GGA-PBEsol gives cubic gallium antimonide (under biaxial strain of +1.5% in the (110) plane) (remark: doubtful) a strain normal to the (110) plane of -0.964 %.
GGA-PBE predicts that CaF2-type nickel disilicide has a volume of 13.4 Å³/atom. Measurements on NiSi2 (Fm-3m) find a volume of 13.17 Å³/atom (diffraction).
HSE06@PBE predicts that rock-salt barium selenide [Fm3̄m] (+1% biaxial strain parallel to (001), zero out-of-plane strain) has a calculated smallest direct gap of 2.974 eV. When unstrained BaSe (NaCl structure, Fm-3m) is measured, the smallest direct gap is 3.66 eV (2 K, at X).
DFT-LDA gives ZrVC [R3m] a formation energy of -0.49 eV/atom.